Ni3In4 (C2/m) by r2SCAN -> atomic volume 17.9 Å3/atom
Sr3SnSe4 (Pmm2) by r2SCAN+rVV10 -> average electron effective mass 0.29 m_0
CsBrCl (I4/mmm) by r2SCAN + SOC -> energy separation of the spin-split valence bands 0.00 meV, k-linear spin-splitting coefficient of the valence band 0.00 eV Å, conduction-band spin splitting Δc 0.00 meV, conduction-band spin-splitting coefficient α 0.00 eV Å
Ca2Ni3ZnSi4 (P-4m2) by r2SCAN -> electric field gradient (EFG) Vzz at calcium nuclei 1.41 ×10²¹ V/m², EFG asymmetry (Ca) 0.40, magnitude of the Ca quadrupole coupling constant 1.39 MHz, maximum calcium nuclear quadrupole resonance (NQR) frequency 0.293 MHz, electric field gradient (EFG) Vzz at zinc nuclei -0.62 ×10²¹ V/m², EFG asymmetry (Zn) 0.00
Ca2Ru3O8 (C2/m) by r2SCAN shifted to the HSE06 gap -> long-wavelength refractive index 2.54, clamped-ion dielectric permittivity ε(∞) 6.46, n(589 nm) 4.18, Δn (long-wavelength limit) 0.607, birefringence at 589 nm 3.697, E_onset (direct absorption, α = 1/μm) 1.86 eV
Ca5TeSe4 (I4/m) by r2SCAN+rVV10 -> formation enthalpy -2.23 eV atom⁻¹
Mg2Zr2Rh3 (R-3m) by r2SCAN -> L* value 77, CIE a* -3, CIELAB b* 10, CIELAB chroma C* 10
La2Rh4Sb3Te (P-4m2) by r2SCAN -> La 5d PDOS at EF (states/eV/La atom) 0.66, La 4f PDOS at EF (states/eV/La atom) 0.13, Rh 4d PDOS at EF (states/eV/Rh atom) 0.70, Sb 5s PDOS at EF (states/eV/Sb atom) 0.059, Sb 5p PDOS at EF (states/eV/Sb atom) 0.42, Te 5s PDOS at EF (states/eV/Te atom) 0.12
RePCl9 (P-1) by r2SCAN+rVV10 -> average QTAIM charge of Re 1.81 e, average QTAIM charge of P 2.98 e, average QTAIM charge of Cl -0.53 e
ZnGaAlTe2Se2 (P1) by r2SCAN+rVV10 -> formation enthalpy -0.67 eV atom⁻¹
C5H5BrCuN3O2 (P21/c) by r2SCAN+rVV10 -> occupation n_2p per N atom 3.0, N 2p-band center vs. VBM (occupied states) -7.26 eV, occupation n_1s per H atom 0.5, H 1s-band center vs. VBM (occupied states) -7.95 eV, occupation n_4p per Br atom 5.5, Br 4p-band center vs. VBM (occupied states) -3.63 eV
C13H19N3O5 (P21) by r2SCAN+rVV10 -> formation enthalpy -0.39 eV atom⁻¹
KTl2AgF8 (Pmmm) by r2SCAN -> ΔE_hull 38 meV per atom, cohesive energy per atom 3.29 eV atom⁻¹, calculated density 6.75 g/cm^3, E_form (SOC) -2.026 eV atom⁻¹
Nb3AsS3 (P63/m) by r2SCAN -> imaginary part of the dielectric constant due to interband transitions at 0.5 eV 30, imaginary part of the dielectric constant due to interband transitions at 0.75 eV 23, imaginary part of the dielectric constant due to interband transitions at 1 eV 13, imaginary part of the dielectric constant due to interband transitions at 1.25 eV 12, imaginary part of the dielectric constant due to interband transitions at 1.5 eV 14, imaginary part of the dielectric constant due to interband transitions at 2 eV 15
Co5Pt4 (I4/mmm) by r2SCAN -> single-crystal elastic constant C11 389 GPa, single-crystal elastic constant C12 125 GPa, single-crystal elastic constant C13 184 GPa, single-crystal elastic constant C33 303 GPa, single-crystal elastic constant C44 115 GPa, single-crystal elastic constant C66 28.6 GPa
CaTiSeO6 (P-31c) by r2SCAN -> occupation n_3d per Ti atom 1.9, Ti 3d-band center vs. VBM (occupied states) -2.70 eV, occupation n_4p per Se atom 1.3, Se 4p-band center vs. VBM (occupied states) -5.92 eV, occupation n_2p per O atom 4.9, O 2p-band center vs. VBM (occupied states) -2.14 eV
CsSrNbSe4 (P21/m) by r2SCAN+rVV10 shifted to the HSE06 gap -> long-wavelength refractive index 2.33, clamped-ion dielectric permittivity ε(∞) 5.41, n(589 nm) 2.55, Δn (long-wavelength limit) 0.071, birefringence at 589 nm 0.119, E_onset (direct absorption, α = 1/μm) 2.76 eV
Y6C2PSe3 (C2/m) by r2SCAN -> shear modulus 67.1 GPa, Young's modulus (Y) 163 GPa, Poisson's ratio ν 0.22, calculated density 5.36 g/cm^3, bulk modulus of elasticity 95.5 GPa, universal anisotropy 0.22
BiBO3 (Pna21) by r2SCAN -> atomic volume 12.7 Å3/atom [lab value: BiBO3 (P21/c): volume = 13.07 Å³/atom (diffraction)]
CsCuAsO4 (C2/m) by r2SCAN+U -> NN As–O separation 1.65 Å, NN Cu–O separation 1.90 Å, NN Cs–O separation 3.00 Å
PbGaTeO6 (P-31c) by r2SCAN -> plasma frequency ωp 2.65 eV, √⟨v_F²⟩ 3.80 ×10⁵ m/s, λ × ρ0 28.0 ×10⁻¹⁶ Ω m², min. plasma freq. 2.36 eV, plasma frequency along the direction where it is highest 3.15 eV, best-axis ρλ 21.1 ×10⁻¹⁶ Ω m²
Ca2MnNbO6 (P21/m) by r2SCAN+U -> occupation n_3d per Mn atom 4.9, Mn 3d-band center vs. VBM (occupied states) -3.63 eV, occupation n_4d per Nb atom 2.6, Nb 4d-band center vs. VBM (occupied states) -4.77 eV, occupation n_2p per O atom 5.1, O 2p-band center vs. VBM (occupied states) -3.10 eV
Cu3Al (Pmmn) by r2SCAN -> imaginary part of the dielectric constant due to interband transitions at 0.5 eV 34, imaginary part of the dielectric constant due to interband transitions at 0.75 eV 25, imaginary part of the dielectric constant due to interband transitions at 1 eV 26, imaginary part of the dielectric constant due to interband transitions at 1.25 eV 17, imaginary part of the dielectric constant due to interband transitions at 1.5 eV 9.1, imaginary part of the dielectric constant due to interband transitions at 2 eV 4.4
BaCuOsO5 (C2/c) by r2SCAN+U -> occupation n_2p per O atom 5.0, EF-referenced center of mass of the occupied O 2p partial DOS -4.16 eV
La2ZnPdO6 (R-3) by r2SCAN -> NN Pd–O separation 2.00 Å, NN Zn–O separation 2.05 Å, NN La–O separation 2.39 Å
Cu3Ga3SiSe8 (P-4) by r2SCAN -> single-crystal elastic constant C11 84.2 GPa, single-crystal elastic constant C12 39.7 GPa, single-crystal elastic constant C13 47.8 GPa, single-crystal elastic constant C33 83.5 GPa, single-crystal elastic constant C44 43.2 GPa, single-crystal elastic constant C66 37.7 GPa
NiCo2SiO4 (Cm) by r2SCAN+U -> single-crystal elastic constant C44 40.2 GPa, single-crystal elastic constant C55 49.8 GPa, single-crystal elastic constant C66 26.0 GPa, single-crystal elastic constant C15 -1.8 GPa, single-crystal elastic constant C25 2.9 GPa, single-crystal elastic constant C35 9.0 GPa
Ti4Zn3In (P4/mmm) by r2SCAN -> formation enthalpy -0.27 eV atom⁻¹
GdIrBr6 (C2) by r2SCAN+rVV10 -> NN Ir–Br separation 2.51 Å, NN Gd–Br separation 2.81 Å
PtHBr (Ama2) by r2SCAN+rVV10 -> average electron effective mass 1.00 m_0
RbSb2O4(PO4) (C2/c), recoil-free γ-ray resonance absorption by antimony-121 by r2SCAN -> average Mössbauer isomer shift (IS) referenced to InSb 8.51 mm/s
Ca4MnO5 (I4/m) by r2SCAN+U shifted to the HSE06 gap -> real part of the refractive index at 589 nm with the electric field perpendicular to c 1.90, index of refraction along c at a wavelength of 589 nm 1.91